{"compound": "C54 TiSi₂", "method": "DFT-PBEsol", "lattice constant a [Å]": 4.762, "lattice parameter b [Å]": 8.182, "unit-cell parameter c [Å]": 8.496, "mass density [g/cm3]": 4.175, "mean distance to the closest neighbouring atom [Å]": 2.523, "shortest center-to-vertex distance in the Ti coordination polyhedron [Å]": 2.535, "lab value": "a = 4.8, b = 8.27, c = 8.55 Å (quoted from Rosenkranz and Frommeyer, on the paper's own axes), density = 4150 kg/m³, or 4.15 g/cm³ (orthorhombic)"}
{"compound": "cubic Rh", "space_group": "Fm3̄m", "system": "at a pressure of 10 GPa", "method": "DFT-PBEsol", "lattice constant a [Å]": 3.744, "mass density [g/cm3]": 13.02, "mean distance to the closest neighbouring atom [Å]": 2.647, "shortest center-to-vertex distance in the Rh coordination polyhedron [Å]": 2.647, "maximum distance from Rh to its first-shell neighbors [Å]": 2.647, "volumetric strain [%]": -3.060, "lab value": "Rh (Fm-3m) at ambient pressure: density = 12.42 g/cm³ (293 K, X-ray); Rh (cF4, Fm-3m) at ambient pressure: a = 3.804 Å"}
{"compound": "tetragonal PtS", "system": "uniaxially strained by -1.5% along [001]", "method": "DFT-PBEsol", "lattice constant a [Å]": 3.497, "unit-cell parameter c [Å]": 5.975, "mass density [g/cm3]": 10.32, "mean distance to the closest neighbouring atom [Å]": 2.300, "shortest center-to-vertex distance in the Pt coordination polyhedron [Å]": 2.300, "maximum distance from Pt to its first-shell neighbors [Å]": 2.300, "lab value": "unstrained PtS (P42/mmc): density = 10.25 g/cm³; unstrained PtS (tetragonal, P42/mmc): a = 3.477 Å"}
{"compound": "Heusler AlCu₂Ti", "system": "at a pressure of 8 GPa", "method": "DFT-PBEsol", "lattice constant a [Å]": 5.865, "mass density [g/cm3]": 6.650, "mean distance to the closest neighbouring atom [Å]": 2.539, "shortest center-to-vertex distance in the Cu coordination polyhedron [Å]": 2.539, "maximum distance from Cu to its first-shell neighbors [Å]": 2.539, "volumetric strain [%]": -4.737, "lab value": "AlCu2Ti (Fm-3m) at ambient pressure: a = 6.024 Å (diffraction)"}
{"compound": "tetragonal GeSi₃", "space_group": "P4̄m2", "method": "DFT (r2SCAN)", "lattice constant a [Å]": 3.884, "unit-cell parameter c [Å]": 5.485, "mass density [g/cm3]": 3.149, "mean distance to the closest neighbouring atom [Å]": 2.369, "shortest center-to-vertex distance in the Si coordination polyhedron [Å]": 2.361, "maximum distance from Si to its first-shell neighbors [Å]": 2.393}
{"compound": "tetragonal In₃P₂As", "space_group": "I4̄m2", "method": "DFT-PBEsol", "lattice constant a [Å]": 4.209, "unit-cell parameter c [Å]": 17.81, "mass density [g/cm3]": 5.066, "mean distance to the closest neighbouring atom [Å]": 2.566}
{"compound": "hexagonal NiS", "method": "DFT-PBEsol", "lattice constant a [Å]": 3.406, "unit-cell parameter c [Å]": 5.072, "mass density [g/cm3]": 5.916, "mean distance to the closest neighbouring atom [Å]": 2.340, "lab value": "a = 9.62 Å (β, hexagonal), density = 5.5 g/cm³ (NiAs type)"}
{"compound": "delta-HAlO₂", "space_group": "Pmn2₁", "method": "DFT-PBEsol", "lattice constant a [Å]": 2.841, "lattice parameter b [Å]": 4.186, "unit-cell parameter c [Å]": 4.703, "mass density [g/cm3]": 3.563, "mean distance to the closest neighbouring atom [Å]": 1.361, "lab value": "a = 2.832, b = 4.224, c = 4.713 Å (diffraction, on the paper's own axes), density = 3.533 g/cm³ (δ)"}
{"compound": "ε-HfH₂", "method": "DFT-PBEsol", "lattice constant a [Å]": 3.466, "unit-cell parameter c [Å]": 4.232, "mass density [g/cm3]": 11.79, "mean distance to the closest neighbouring atom [Å]": 2.030, "lab value": "a = 4.882 Å (tetragonal, 298 K, face-centred tetragonal cell), density = 11.37 g/cm³ (tetragonal, 298 K)"}
{"compound": "vacancy-ordered double perovskite SnRb₂Br₆", "method": "DFT (r2SCAN)", "lattice constant a [Å]": 10.75, "mass density [g/cm3]": 4.110, "mean distance to the closest neighbouring atom [Å]": 2.884, "lab value": "a = 10.678 Å (powder X-ray diffraction)"}
{"compound": "trigonal Al₂PAs", "space_group": "P3m1", "system": "(112̄0) biaxial strain, ε = +1.2%", "method": "DFT-PBEsol", "lattice constant a [Å]": 3.961, "unit-cell parameter c [Å]": 6.541, "mass density [g/cm3]": 3.016, "mean distance to the closest neighbouring atom [Å]": 2.408, "shortest center-to-vertex distance in the P coordination polyhedron [Å]": 2.397, "maximum distance from P to its first-shell neighbors [Å]": 2.411}
{"compound": "fcc Ca", "space_group": "Fm3̄m", "system": "(111) biaxial strain, ε = +1%", "method": "DFT-PBEsol", "lattice constant a [Å]": 5.482, "mass density [g/cm3]": 1.616, "mean distance to the closest neighbouring atom [Å]": 3.856, "shortest center-to-vertex distance in the Ca coordination polyhedron [Å]": 3.856, "maximum distance from Ca to its first-shell neighbors [Å]": 3.896, "lattice strain perpendicular to the (111) planes [%]": -0.566, "lab value": "unstrained Ca (Fm-3m): a = 5.58 Å; unstrained Ca (α, Fm-3m): density = 1.55 g/cm³ (300 K)"}
{"compound": "rhombohedral GaBAs₂", "space_group": "R3m", "system": "uniaxially strained by +1.5% along [0001]", "method": "DFT-PBEsol", "lattice constant a [Å]": 3.680, "unit-cell parameter c [Å]": 18.76, "mass density [g/cm3]": 5.218, "mean distance to the closest neighbouring atom [Å]": 2.187, "shortest center-to-vertex distance in the B coordination polyhedron [Å]": 2.080, "maximum distance from B to its first-shell neighbors [Å]": 2.223}
{"compound": "rhombohedral ZnK₄As₂", "space_group": "R3̄m", "system": "at a pressure of 0.5 GPa", "method": "DFT (r2SCAN)", "lattice constant a [Å]": 5.676, "unit-cell parameter c [Å]": 26.66, "mass density [g/cm3]": 2.489, "mean distance to the closest neighbouring atom [Å]": 2.889, "shortest center-to-vertex distance in the K coordination polyhedron [Å]": 3.278, "maximum distance from K to its first-shell neighbors [Å]": 3.964, "lab value": "ZnK4As2 (R-3m) at ambient pressure: a = 5.753, c = 26.866 Å (293 K, diffraction)"}
{"compound": "trigonal PbSb₂O₆", "space_group": "P3̄1m", "system": "at a pressure of 12 GPa", "method": "DFT-PBEsol", "lattice constant a [Å]": 5.270, "unit-cell parameter c [Å]": 4.942, "mass density [g/cm3]": 7.638, "mean distance to the closest neighbouring atom [Å]": 2.033, "shortest center-to-vertex distance in the Pb coordination polyhedron [Å]": 2.431, "maximum distance from Pb to its first-shell neighbors [Å]": 2.431, "lab value": "PbSb2O6 (P-31m) at ambient pressure: a = 5.295, c = 5.372 Å (diffraction)"}
{"compound": "rock salt KF", "method": "DFT-PBEsol", "lattice constant a [Å]": 5.309, "mass density [g/cm3]": 2.578, "mean distance to the closest neighbouring atom [Å]": 2.655, "average distance between K and its 6 nearest neighbours [Å]": 2.655, "lab value": "a = 5.33 Å, density = 2.48 g/cm³ (cubic, 298 K)"}
{"compound": "tetragonal ZrO₂", "system": "at a pressure of 5 GPa", "method": "DFT-PBEsol", "lattice constant a [Å]": 3.561, "unit-cell parameter c [Å]": 5.116, "mass density [g/cm3]": 6.306, "mean distance to the closest neighbouring atom [Å]": 2.073, "shortest center-to-vertex distance in the O coordination polyhedron [Å]": 2.073, "maximum distance from O to its first-shell neighbors [Å]": 2.073, "lab value": "ZrO2 (tetragonal, P42/nmc) at ambient pressure: a = 5.11 Å (face-centred fluorite-type cell), density = 6.1 g/cm³ (theoretical density)"}
{"compound": "3R-InCuO₂", "system": "at a pressure of 1.5 GPa", "method": "DFT-PBEsol", "lattice constant a [Å]": 3.280, "unit-cell parameter c [Å]": 17.26, "mass density [g/cm3]": 6.519, "mean distance to the closest neighbouring atom [Å]": 1.906, "shortest center-to-vertex distance in the In coordination polyhedron [Å]": 2.169, "maximum distance from In to its first-shell neighbors [Å]": 2.169, "lab value": "InCuO2 (3-layer polytype, R-3m) at ambient pressure: a = 3.29, c = 17.39 Å (powder)"}
{"compound": "hcp Cd", "system": "at a pressure of 3 GPa", "method": "DFT (r2SCAN)", "lattice constant a [Å]": 2.933, "unit-cell parameter c [Å]": 5.610, "mass density [g/cm3]": 8.935, "mean distance to the closest neighbouring atom [Å]": 2.933, "shortest center-to-vertex distance in the Cd coordination polyhedron [Å]": 2.933, "maximum distance from Cd to its first-shell neighbors [Å]": 3.276, "lab value": "Cd (P63/mmc) at ambient pressure: a = 2.98 Å; Cd (hcp, P63/mmc) at ambient pressure: density = 8650 kg/m³ (293 K)"}
{"compound": "cubic BaF₂", "space_group": "Fm3̄m", "system": "at a pressure of 10 GPa", "method": "DFT-PBEsol", "lattice constant a [Å]": 5.919, "mass density [g/cm3]": 5.616, "mean distance to the closest neighbouring atom [Å]": 2.563, "shortest center-to-vertex distance in the Ba coordination polyhedron [Å]": 2.563, "maximum distance from Ba to its first-shell neighbors [Å]": 2.563, "volumetric strain [%]": -11.44, "lab value": "BaF2 (Fm-3m) at ambient pressure: a = 6.19 Å; BaF2 (fluorite, Fm-3m) at ambient pressure: density = 4.83 g/cm³"}
{"compound": "rhombohedral Sr₂NCl", "space_group": "R3̄m", "method": "DFT-PBEsol", "lattice constant a [Å]": 3.853, "unit-cell parameter c [Å]": 20.95, "mass density [g/cm3]": 4.155, "mean distance to the closest neighbouring atom [Å]": 2.721, "lab value": "a = 3.889, c = 20.898 Å (diffraction)"}
{"compound": "trigonal ZrHf₂C₂N", "space_group": "P3m1", "method": "DFT-PBEsol", "lattice constant a [Å]": 3.251, "unit-cell parameter c [Å]": 7.953, "mass density [g/cm3]": 11.09, "mean distance to the closest neighbouring atom [Å]": 2.279}
{"compound": "alpha-Ti", "space_group": "P6₃/mmc", "system": "at a pressure of 4.5 GPa", "method": "DFT-PBEsol", "lattice constant a [Å]": 2.867, "unit-cell parameter c [Å]": 4.535, "mass density [g/cm3]": 4.925, "mean distance to the closest neighbouring atom [Å]": 2.807, "shortest center-to-vertex distance in the Ti coordination polyhedron [Å]": 2.807, "maximum distance from Ti to its first-shell neighbors [Å]": 2.867, "lab value": "Ti (alpha, hcp, P63/mmc) at ambient pressure: a = 2.951 Å (powder, XRD); Ti (hexagonal, P63/mmc) at ambient pressure: density = 4.54 g/cm³"}
{"compound": "fcc Ir", "space_group": "Fm3̄m", "method": "DFT (r2SCAN)", "lattice constant a [Å]": 3.853, "mass density [g/cm3]": 22.32, "mean distance to the closest neighbouring atom [Å]": 2.724, "average distance between Ir and its 12 nearest neighbours [Å]": 2.724, "lab value": "a = 3.84 Å (fcc, 298 K), density = 22420 kg/m³, or 22.42 g/cm³ (at STP)"}
{"compound": "CuAu-ordered AlGaN₂", "method": "DFT-PBEsol", "lattice constant a [Å]": 3.142, "unit-cell parameter c [Å]": 4.424, "mass density [g/cm3]": 4.741, "mean distance to the closest neighbouring atom [Å]": 1.908, "shortest center-to-vertex distance in the Ga coordination polyhedron [Å]": 1.948, "maximum distance from Ga to its first-shell neighbors [Å]": 1.948}
{"compound": "orthorhombic Si₂GeSn", "space_group": "Pmm2", "system": "(001) biaxial strain, ε = +0.75%", "method": "DFT-PBEsol", "lattice constant a [Å]": 4.082, "lattice parameter b [Å]": 4.105, "unit-cell parameter c [Å]": 5.745, "mass density [g/cm3]": 4.270, "mean distance to the closest neighbouring atom [Å]": 2.454, "shortest center-to-vertex distance in the Ge coordination polyhedron [Å]": 2.439}
{"compound": "tetragonal AlGaScN₃", "space_group": "I4mm", "method": "DFT-PBEsol", "lattice constant a [Å]": 3.048, "unit-cell parameter c [Å]": 12.61, "mass density [g/cm3]": 5.205, "mean distance to the closest neighbouring atom [Å]": 2.030, "shortest center-to-vertex distance in the Sc coordination polyhedron [Å]": 2.157, "maximum distance from Sc to its first-shell neighbors [Å]": 2.192}
{"compound": "antifluorite Li₂Te", "system": "uniaxially strained by +2.4% along [111]", "method": "DFT-PBEsol", "lattice constant a [Å]": 6.482, "mass density [g/cm3]": 3.453, "mean distance to the closest neighbouring atom [Å]": 2.795, "shortest center-to-vertex distance in the Te coordination polyhedron [Å]": 2.795, "maximum distance from Te to its first-shell neighbors [Å]": 2.841, "average Poisson strain [%]": -0.426, "lab value": "unstrained Li2Te (antifluorite, Fm-3m): a = 6.517 Å; unstrained Li2Te (fluorite, Fm-3m): density = 3.39 g/cm³ (X-ray)"}
{"compound": "cubic Laves phase Pt₂La", "method": "DFT-PBEsol", "lattice constant a [Å]": 7.748, "mass density [g/cm3]": 15.11, "mean distance to the closest neighbouring atom [Å]": 2.897, "lab value": "a = 7.781 Å (diffraction)"}
{"compound": "cubic Nb₃Sb", "space_group": "Pm3̄n", "system": "at a pressure of 9 GPa", "method": "DFT-PBEsol", "lattice constant a [Å]": 5.161, "mass density [g/cm3]": 9.676, "mean distance to the closest neighbouring atom [Å]": 2.657, "shortest center-to-vertex distance in the Nb coordination polyhedron [Å]": 2.580, "maximum distance from Nb to its first-shell neighbors [Å]": 3.160, "volumetric strain [%]": -4.284, "lab value": "Nb3Sb (β-W, Pm-3n) at ambient pressure: a = 5.264 Å, density = 8.83 g/cm³"}
{"compound": "orthorhombic LiC", "space_group": "Immm", "system": "at a pressure of 4 GPa", "method": "DFT (r2SCAN)", "lattice constant a [Å]": 3.482, "lattice parameter b [Å]": 4.738, "mass density [g/cm3]": 1.475, "mean distance to the closest neighbouring atom [Å]": 1.692, "shortest center-to-vertex distance in the C coordination polyhedron [Å]": 1.248, "maximum distance from C to its first-shell neighbors [Å]": 1.248, "lab value": "LiC (Immm): a = 3.656, b = 4.834, c = 5.442 Å (single crystal, powder X-ray diffraction, on the paper's own axes); LiC (orthorhombic, Immm) at ambient pressure: density = 1.3 g/cm³"}
{"compound": "rhombohedral GaInN₂", "space_group": "R3m", "system": "uniaxially strained by +1.2% along [0001]", "method": "DFT-PBEsol", "lattice constant a [Å]": 3.341, "unit-cell parameter c [Å]": 16.75, "mass density [g/cm3]": 6.541, "mean distance to the closest neighbouring atom [Å]": 1.998, "shortest center-to-vertex distance in the In coordination polyhedron [Å]": 2.111, "maximum distance from In to its first-shell neighbors [Å]": 2.180}